Calculated properties

We ran r²SCAN on trigonal In4P2AsSb (#156) and found that its volume is 28.7 Å³ per atom.
We ran rMS-RPBEl on orthorhombic Nb-Mo-Ag-Al compound NbMoAgAl5 (#25) and found that its volume is 15.8 Å³ per atom.
When CaO (calcia) (-3% uniaxial strain along [110]) is calculated with PET-OMat-S+D3(BJ) (machine-learned potential), the volume is 13.5 Å³ per atom. As measured, unstrained CaO (Fm-3m) has a volume of 13.95 Å³/atom (298 K, diffraction).
When rhombohedral Ir4P4Te3S (#146) (+3% biaxial strain in the (0001) plane) is calculated with r²SCAN+D3(BJ), the volume is 18.3 Å³ per atom.
When rhombohedral In5NAs4 (#160) is calculated with BEEF-vdW, the volume is 27.3 Å³ per atom.
We ran vdW-DF on SrAl2O4 (P21/m) and found that its volume is 11.8 Å³ per atom. In experiments on SrAl2O4 (P21), the volume is 13.71 Å³/atom (diffraction).
When rock-salt scandium monoselenide (#225) (-1% biaxial strain in the (001) plane) is calculated with PBEsol, the volume is 19.3 Å³ per atom. Measurements on unstrained ScSe (Fm-3m) find a volume of 20.09 Å³/atom (diffraction).
When trigonal rubidium silver lead fluoride RbAgPbF6 (#149) is calculated with r²SCAN+SOC, the volume is 20.5 Å³ per atom.
When orthorhombic Hg2Mg2S3Se (#25) is calculated with r²SCAN+SOC, the volume is 25.0 Å³ per atom.
We ran rMS-RPBEl on rhombohedral In2Ga3P3Bi2 (#160) and found that its volume is 27.4 Å³ per atom.
When monoclinic HfZrS2Te2 (#8) is calculated with HSE06+D3(BJ), the volume is 25.2 Å³ per atom.
We ran r²SCAN on tetragonal hafnium zirconium titanium oxide HfZr2TiO8 (#111) (-0.5% biaxial strain in the (100) plane) and found that its volume is 10.8 Å³ per atom.
We ran r²SCAN on WRuIr2 (P4/mmm) and found that its volume is 14.3 Å³ per atom.
We ran PET-MAD-S 1.6 (machine-learned potential) on trigonal lanthanum aluminum silicide LaAl2Si2 (#164) (+2% biaxial strain in the (0001) plane) and found that its volume is 22.4 Å³ per atom.
We ran AM05 on rhombohedral gallium bismuth telluride GaBiTe2 (#166) and found that its volume is 29.8 Å³ per atom.
We ran r²SCAN+D3(BJ) on tetragonal calcium magnesium tin nitride Ca2MgSnN (#123) and found that its volume is 20.9 Å³ per atom.
We ran r²SCAN on hexagonal ordered Cu3In0.5Al0.5 (#187) and found that its volume is 13.0 Å³ per atom.
When Al4BP4Sb (R3m) (at 3 GPa) is calculated with PBEsol, the volume is 19.4 Å³ per atom.
When tetragonal Ta-Nb-W-Mo compound TaNbWMo (#139) (-1.5% biaxial strain in the (001) plane) is calculated with r²SCAN+SOC, the volume is 16.4 Å³ per atom.
We ran r²SCAN+SOC on c-Zr3N4 (I-43d) (+1% biaxial strain in the (001) plane) and found that its volume is 11.3 Å³ per atom. As measured, unstrained Zr3N4 (I-43d) has a volume of 10.94 Å³/atom (diffraction).
When monoclinic Y-Pt-Ga compound Y2PtGa3 (#8) is calculated with PBEsol, the volume is 19.3 Å³ per atom.
We ran r²SCAN on rhombohedral AgInSe2 (silver indium diselenide) (#166) (+0.75% biaxial strain in the (11-20) plane) and found that its volume is 22.8 Å³ per atom. When unstrained AgInSe2 (I-42d) is measured, the volume is 27.27 Å³/atom (diffraction).
We ran r²SCAN+D3(BJ) on orthorhombic YAt3 (#63) and found that its volume is 40.1 Å³ per atom.
When GeBi4Te7 (P-3m1) (-2% biaxial strain in the (0001) plane) is calculated with rVV10, the volume is 34.1 Å³ per atom.
We ran r²SCAN on tetragonal Ca-Mg-In-Zn compound Ca2MgIn3Zn6 (#107) and found that its volume is 20.8 Å³ per atom.
We ran r²SCAN+rVV10 on ZrWS2Te2 (P3m1) (at 6 GPa) and found that its volume is 21.4 Å³ per atom.
When Sr2TeBr2 (C2/m) is calculated with rVV10, the volume is 36.9 Å³ per atom.
We ran mBEEF on MgCdS2 (P-4m2) (-2.4% biaxial strain in the (001) plane) and found that its volume is 23.7 Å³ per atom.
We ran HSE06 on Ga2SbSe4 (I4/m) and found that its volume is 27.0 Å³ per atom.
When orthorhombic Ba2Ag2S3O (#69) is calculated with MACE-MPA-0 (machine-learned potential), the volume is 24.2 Å³ per atom.
We ran r²SCAN on tetragonal lanthanum manganese iron silicide LaMnFeSi2 (#119) and found that its volume is 17.9 Å³ per atom.
We ran r²SCAN+SOC on trigonal tungsten vanadium carbide WVC2 (#157) and found that its volume is 10.5 Å³ per atom.